{"compound": "monoclinic KBiO2", "space_group": "C2/c", "system": "biaxial ε_∥ = +2%, (010) plane", "method": "B1WC", "calculated band gap [eV]": 2.8}
{"compound": "monoclinic Sn3Zn2SeSTe3", "space_group": "Cm", "method": "r2SCAN", "formation energy per atom [eV per atom]": -0.4}
{"compound": "hexagonal B4AsP3", "space_group": "P63mc", "method": "PBEsol", "CBM effective mass [m₀]": 0.30}
{"compound": "monoclinic Cd3Au3Ag2", "space_group": "C2/m", "method": "PBEsol", "transverse sound velocity v_t of the polycrystalline aggregate [km/s]": 1.270, "Debye temperature from elastic wave velocities [K]": 164.4}
{"compound": "orthorhombic LaScIn2N4", "space_group": "Cmmm", "method": "HSE06", "formation energy per atom [eV per atom]": -0.6}
{"compound": "LuF3", "space_group": "Pm-3m", "system": "started as R-3c", "method": "r2SCAN", "mean atomic volume [Å³ per atom]": 19}
{"compound": "4H-silicon carbide", "experimental value": "SiC (3-layer polytype, F-43m): highest zone-centre phonon 795 cm⁻¹ (Raman)", "method": "Tersoff (force field)", "remark": "without LO-TO splitting", "maximum zone-center phonon frequency (no LO-TO splitting) [1/cm]": 974}
{"compound": "orthorhombic Ba4SeTe3", "space_group": "Cmmm", "method": "r2SCAN", "formation energy per atom [eV per atom]": -2.2}
{"compound": "orthorhombic ScV2N", "space_group": "Cmmm", "method": "PET-MAD-S 1.6 (machine-learned potential)", "mean atomic volume [Å³ per atom]": 13}
{"compound": "tetragonal WPtRh", "space_group": "P4/nmm", "method": "r2SCAN", "mass density [g/cm³]": 17.81, "average nearest-neighbor distance [angstrom]": 2.691, "lattice parameter a [angstrom]": 2.729, "cell parameter along the c axis [angstrom]": 12.07, "⟨d⟩ from the Rh site to its 12 NNs [angstrom]": 2.735}
{"compound": "beta-molybdenum monoboride", "system": "ε_biax = +3.6% in the (100) plane, all other strains zero", "method": "HSE06", "near-Fermi-level density of states (DOS, window half-width ≈ 0.2 eV) [states/eV per atom]": 0.372, "⟨v_F⟩ [10⁵ m/s]": 6.962, "strain energy per atom [meV per atom]": 61.43, "average in-plane stress (tensile positive) [GPa]": 24.71}
{"compound": "CdHfSb", "space_group": "P4/nmm", "system": "on the lattice of ZnHfSb", "method": "r2SCAN", "average nearest-neighbor distance [angstrom]": 2.796, "⟨d⟩ from the Cd site to its 9 NNs [angstrom]": 2.993}
{"compound": "monoclinic Ga3AlN3Sb", "space_group": "Cm", "system": "biaxial ε_∥ = +1.2%, (001) plane", "method": "r2SCAN", "near-Fermi-level density of states (DOS, window half-width ≈ 0.2 eV) [states/eV per atom]": 0.020, "strain energy per atom [meV per atom]": 2.233, "average in-plane stress (tensile positive) [GPa]": 2.032}
{"compound": "rhombohedral PtCoO2", "space_group": "R-3m", "method": "WC", "⟨v_F⟩ [10⁵ m/s]": 6.064}
{"compound": "tetragonal In2GaAsSb2", "space_group": "P-4m2", "system": "at a pressure of 4 GPa", "method": "HSE06", "calculated smallest direct gap [eV]": 0.562}
{"compound": "rhombohedral NbMoCuAl3", "space_group": "R3m", "method": "r2SCAN", "mean atomic volume [Å³ per atom]": 14}
{"compound": "CaAgZnSi2", "space_group": "I-4m2", "system": "-1.5% biaxial strain in the (001) plane", "method": "OFR2", "mean atomic volume [Å³ per atom]": 18}
{"compound": "triclinic RhO2F6", "space_group": "P-1", "system": "at a pressure of 8 GPa", "method": "rVV10", "lowest zone-centre optic mode frequency (negative when imaginary) [1/cm]": 131.6}
{"compound": "InGaTe5", "space_group": "Cmc21", "method": "HSE06+D3(BJ)", "calculated band gap [eV]": 1.2}
{"compound": "YSeCl", "space_group": "Pmmn", "method": "optPBE-vdW", "mean atomic volume [Å³ per atom]": 29}
{"compound": "tetragonal Li2InGaTe4", "space_group": "I-4", "method": "WC", "calculated band gap [eV]": 1.5}
{"compound": "tetragonal EuRhSi", "space_group": "P4/nmm", "method": "PBEsol+U", "net magnetic moment μ [Bohr magnetons per atom]": 2.4}
{"compound": "Mg2CdZnO4", "space_group": "P-4m2", "system": "-0.5% uniaxial strain along [001]", "method": "BLYP", "strain energy per atom [meV per atom]": 0.075, "tension-positive uniaxial stress [GPa]": -0.275}
{"compound": "cubic IrPtSi", "space_group": "F-43m", "method": "revTPSS", "formation energy per atom [eV per atom]": -0.7}
{"compound": "tetragonal CaAuZn3", "space_group": "I4mm", "method": "PET-OMAD-S (machine-learned potential)", "bulk elastic modulus [GPa]": 68}
{"compound": "cubic LiRhO2", "method": "PBEsol", "calculated smallest direct gap [eV]": 1.352}
{"compound": "tetragonal ZnHfN2", "space_group": "I-42d", "system": "biaxial ε_∥ = +1.6%, (001) plane", "method": "HSEsol", "calculated band gap [eV]": 3.2}
{"compound": "hexagonal V4SiC2S", "space_group": "P-6m2", "method": "rSCAN", "near-Fermi-level density of states (DOS, window half-width ≈ 0.2 eV) [states/eV per atom]": 0.590}
{"compound": "hexagonal CaAuSb", "space_group": "P63mc", "system": "+1.2% uniaxial strain parallel to [1-100]", "method": "sX-LDA", "near-Fermi-level density of states (DOS, window half-width ≈ 0.2 eV) [states/eV per atom]": 0.038}
{"compound": "ZrTaC", "space_group": "C2/m", "method": "r2SCAN", "near-Fermi-level density of states (DOS, window half-width ≈ 0.2 eV) [states/eV per atom]": 0.537, "Drude plasma energy ħω_p averaged over directions [eV]": 3.292, "product of resistivity and electron mean free path, averaged over directions [10⁻¹⁶ Ω m²]": 17.11}
{"compound": "Cu2TeI3Br3", "space_group": "P1", "method": "r²SCAN+D3(BJ)", "mean atomic volume [Å³ per atom]": 32}
{"compound": "rock salt scandium monoselenide", "system": "biaxial ε_∥ = +1%, (001) plane", "method": "MACE-MPA-0 (machine-learned potential)", "strain energy per atom [meV per atom]": 2.405, "average in-plane stress (tensile positive) [GPa]": 1.827}